Calculated properties

PBEsol predicts that Cd6SeTe5 [P3m1] has a theoretical density of 5.777 g cm⁻³, an average nearest-neighbor distance of 2.769 angstrom, a unit cell dimension a of 4.548 angstrom, a c-axis lattice parameter of 22.33 angstrom and an average of the 4 shortest interatomic distances from the Cd site of 2.788 angstrom.

PBE gives ordered Si₀.₇₅Sn₀.₂₅ [P-4m2, #115] (+0.8% (001) biaxial strain) (remark: without LO-TO splitting) an ω_max(Γ) of 436 1/cm.

LDA gives moschelite (HgI) (+1.5% [100] uniaxial strain, lateral dimensions fixed) a calculated E_gap of 0.9 eV. Measurements on HgI (I4/mmm) find a band gap of 2.37 eV (at 300 K, by optical absorption, on a single crystal).

PBE predicts that ordered Al₀.₂Ga₀.₈As [R3m, #160] has a ΔE_f of -0.4 eV atom⁻¹.

RPBE predicts that CoRu [Pm, #6] has a density of states within about 0.2 eV of the Fermi energy of 1.338 states/eV per atom, a spin polarization around the Fermi energy of -11.90 % and a largest atomic spin magnetic moment of 1.483 μB.

PBEsol predicts that NiMnF₄ [Cmmm, #65] (remark: not the ground state) has a magnetic moment per atom of 1.2 μB per atom.

PET-MAD-S 1.6 (machine-learned potential) predicts that LiMg2Sn [Cm] (+1.5% shear strain between [100] and [010]) (remark: doubtful: it relaxed to a cell whose proportions differ from the given one's by over 8%) has a strain energy E_s of 0.185 meV/atom and a stress in shear of 0.181 GPa.

GFN1-xTB (tight binding) predicts that SiGe [P3m1] (+3.6% uniaxial strain along [11-20], other dimensions held) (remark: without LO-TO splitting) has an ω_max(Γ) of 404 1/cm. Experiment gives Si0.5Ge0.5 (diamond-type random alloy, Fd-3m) a highest zone-centre phonon of 490 cm⁻¹ (film, 300 K, Raman scattering).

PBE predicts that PdCo₄Mn₅ [P4/mmm, #123] has a magnetic moment per atom of 2.1 μB per atom.

LDA gives a sheet of CoSBr a density of states within about 0.2 eV of the Fermi energy of 0.317 states/eV per atom.

PBEsol predicts that Ru₄Mn₂MoZr [R-3m, #166] (+1.5% (0001) biaxial strain) has a cell volume per atom of 15 Å³ per atom.

PBE gives NiPtRu₂ [P3m1, #156] a ΔE_f of 0.0 eV atom⁻¹.

LAK gives MnAs [P6₃/mmc, #194] (same cell size and shape as MnSb) a magnetic moment per atom of 2.0 μB per atom. In experiments on unstrained MnAs (NiAs type, P63/mmc), the saturation moment per atom is 1.7 μB.

PBE gives ordered Mg₀.₇₅Zn₀.₂₅O [Pm-3m, #221] a modulus of rigidity (Hill average) of 103.3 GPa, a VRH Young's modulus of 254.0 GPa, a ΔE (vs. P3m1 phase) of -32.06 meV/atom, a VRH Poisson's ratio of 0.229 and a speed of sound (longitudinal, polycrystalline) of 8.260 km/s.

LDA gives Cr2BiBr2I [Pmm2] (remark: doubtful: the k-mesh, or the interpolation on it, may be too coarse) a magnetic moment per atom of 1.1 μB per atom.

PBE gives Ga₄Pd₄ZrSr [P4mm, #99] a unit cell dimension a of 4.184 angstrom, a c-axis lattice parameter of 10.79 angstrom, a theoretical density of 7.762 g cm⁻³ and an average nearest-neighbor distance of 2.626 angstrom.